{"compound": "PbSnSSe", "space_group": "R3m", "system": "+2.4% biaxial strain in the (0001) plane", "method": "DFT-r2SCAN", "lattice constant a [Å]": 4.338, "lattice constant c [Å]": 40.57, "density [g/cm³]": 6.585, "mean distance to the nearest neighbour [Å]": 3.002, "shortest distance from Se to its first shell of neighbours [Å]": 3.024, "longest distance from Se to its first shell of neighbours [Å]": 3.097}
{"compound": "Hf2ZrIr6Pt3", "space_group": "C2/m", "method": "DFT-PBEsol", "density of states within about 0.4 eV of the Fermi level [states/eV per atom]": 0.512, "shear modulus (Hill average) [GPa]": 172.5, "Young's modulus (Hill average) [GPa]": 432.0, "highest zone-centre vibration of the computed cell [cm⁻¹]": 218.1, "energy of mixing from ZrIr2Pt and HfIr2Pt in the P4/mmm structure [meV/atom]": 0.386, "Poisson's ratio (Hill average)": 0.252}
{"compound": "BaNiPF", "space_group": "P4/nmm", "system": "-1.6% biaxial strain in the (001) plane", "method": "DFT-PBEsol", "volume [Å³/atom]": 17.8}
{"compound": "Sb2ScAlO6", "space_group": "R3m", "method": "MACE-MPA-0 (machine-learned potential)", "elastic constant C44 [GPa]": 23.78, "highest zone-centre vibration of the computed cell [cm⁻¹]": 701.6, "energy of mixing from SbAlO3 and SbScO3 in the R3m structure [meV/atom]": 5.223, "Poisson's ratio (Hill average)": 0.323, "longitudinal speed of sound in a polycrystal [km/s]": 5.320, "transverse speed of sound in a polycrystal [km/s]": 2.718}
{"compound": "Ni2Ga", "space_group": "I4/mcm", "system": "at 8 GPa", "method": "DFT-PBEsol", "calculated band gap [eV]": 0.00}
{"compound": "Zn2Al2Se5", "space_group": "P-3m1", "method": "HSE06+D3", "remark": "without LO-TO splitting", "highest zone-center phonon [cm-1]": 478}
{"compound": "Pt4S7Te", "space_group": "R3m", "method": "DFT-r2SCAN", "lowest optical phonon at the zone centre (negative if imaginary) [cm⁻¹]": 84.35}
{"compound": "Zn3WN4", "space_group": "I-42m", "method": "HISS", "calculated smallest direct gap [eV]": 4.207, "shear modulus (Hill average) [GPa]": 76.73, "Young's modulus (Hill average) [GPa]": 200.2, "elastic constant C11 [GPa]": 239.9, "elastic constant C12 [GPa]": 134.0, "elastic constant C13 [GPa]": 137.9}
{"compound": "Al3BN2P2", "space_group": "P-4m2", "method": "DFT-PBEsol", "remark": "doubtful: the gap is so narrow that the bands may be inverted", "electron effective mass [m_e]": 0.37}
{"compound": "AgScO2", "space_group": "P63/mmc", "method": "vdW-DF3-opt2", "calculated smallest direct gap [eV]": 2.638}
{"compound": "CrCl3", "space_group": "R-3c", "system": "on the lattice of MoCl3", "experimental value": "unstrained CrCl3 (rhombohedral low-temperature phase, R-3): saturation moment per atom 0.75 μB (in a saturating field, 2 K, magnetization)", "method": "LDA+U+SOC", "magnetic moment [μB/atom]": 0.00}
{"compound": "HfSi", "space_group": "Cmcm", "method": "r²SCAN-L", "density of states within about 0.2 eV of the Fermi level [states/eV per atom]": 0.261}
{"compound": "Ca3STe2", "space_group": "I4/mmm", "method": "SCAN", "remark": "doubtful: it includes the strain energy of another functional's geometry", "formation energy [eV/atom]": -1.99}
{"compound": "In4AlN5", "space_group": "R3m", "method": "AM05", "volume [Å³/atom]": 14.5}
{"compound": "Ta2NbV3C3", "space_group": "P3m1", "method": "r²SCAN+D3(BJ)-ATM", "remark": "doubtful: the average over energy may be far from the value at the Fermi level itself, and can even change the other way", "density of states within about 0.2 eV of the Fermi level [states/eV per atom]": 0.342}
{"compound": "cubic BAs", "space_group": "F-43m", "system": "+2% uniaxial strain along [001]", "experimental value": "BAs (zincblende, F-43m): thermal conductivity 1000 W/(m K) (single crystal, grown by chemical vapor transport); unstrained BAs (cubic, F-43m): thermal conductivity 1300 W/(m K); unstrained BAs (zincblende, F-43m): thermal conductivity 1300 W/(m K) (single crystal, 298 K, nearly defect-free)", "method": "DFT-PBEsol", "lowest optical phonon at the zone centre (negative if imaginary) [cm⁻¹]": 682.8, "mean lattice thermal conductivity at 300 K [W/(m K)]": 1166, "lattice thermal conductivity across the c axis at 300 K [W/(m K)]": 1162, "lattice thermal conductivity along the c axis at 300 K [W/(m K)]": 1175, "mean lattice thermal conductivity at 300 K with a single isotope of each element [W/(m K)]": 1340}
{"compound": "AgCuPS4", "space_group": "I-4", "system": "-3% biaxial strain in the (001) plane", "method": "PET-OMAD-S (machine-learned potential)", "remark": "without LO-TO splitting", "highest zone-center phonon [cm-1]": 512}
{"compound": "BeCdSi2As4", "space_group": "I-4", "system": "-2.25% uniaxial strain along [001]", "method": "DFT-PBEsol", "volume [Å³/atom]": 21.0}
{"compound": "Hf2AuC", "space_group": "R3m", "method": "DFT-PBEsol", "remark": "without LO-TO splitting", "highest zone-center phonon [cm-1]": 577}
{"compound": "VMnIn", "space_group": "I4mm", "method": "DFT-PBEsol", "elastic Debye temperature [K]": 416.9}
{"compound": "MgCdHg3S5", "space_group": "R3m", "system": "-4.5% biaxial strain in the (10-10) plane, other dimensions held", "method": "BEEF-vdW", "energy relative to the unstrained cell [meV/atom]": 40.60, "mean in-plane stress, positive in tension [GPa]": -5.762}
{"compound": "CsYIn2Br6", "space_group": "R3", "method": "MS1", "formation energy [eV/atom]": -1.50}
{"compound": "TiNbVBi", "space_group": "I4/mmm", "system": "+1% biaxial strain in the (100) plane, other dimensions held", "method": "PET-OMAD-S (machine-learned potential)", "lowest optical phonon at the zone centre (negative if imaginary) [cm⁻¹]": 55.69}
{"compound": "MgTl2O2", "space_group": "R-3m", "method": "DFT (LDA)", "electron effective mass [m_e]": 0.35}
{"compound": "Mn2GaB6", "space_group": "R-3m", "method": "PBEsol+DMFT", "largest lasting moment of a d shell in the paramagnet [μB]": 2.798, "largest instantaneous moment of a d shell [μB]": 3.195}
{"compound": "Mg3BN3", "space_group": "P4/mmm", "system": "+0.8% biaxial strain in the (001) plane", "method": "DFT-HSE06", "calculated band gap [eV]": 1.27}
{"compound": "Y2ZrN3", "space_group": "P-3m1", "method": "MS-B86bl", "density of states within about 0.2 eV of the Fermi level [states/eV per atom]": 0.185}
{"compound": "WRuCo2", "space_group": "I-4m2", "method": "DFT-r2SCAN", "density of states within about 0.2 eV of the Fermi level [states/eV per atom]": 0.875, "mean Fermi velocity [10⁵ m/s]": 3.570, "spin polarisation near the Fermi level [%]": -36.93, "largest spin moment on one atom [μB]": 1.575}
{"compound": "TaNb2W3", "space_group": "P4/mmm", "method": "MACE-MPA-0 (machine-learned potential)", "formation energy [eV/atom]": -0.06}
{"compound": "CsGaSbH", "space_group": "P3m1", "method": "DFT-r2SCAN", "formation energy [eV/atom]": -0.43}
{"compound": "Hf2TiCN", "space_group": "R3m", "method": "vdW-DF-cx", "calculated band gap [eV]": 0.00}
{"compound": "MgTlSbCl6", "space_group": "P312", "method": "rVV10+SOC", "remark": "doubtful: it relaxed to a cell whose proportions differ from the given one's by over 8%; without LO-TO splitting", "highest zone-center phonon [cm-1]": 267}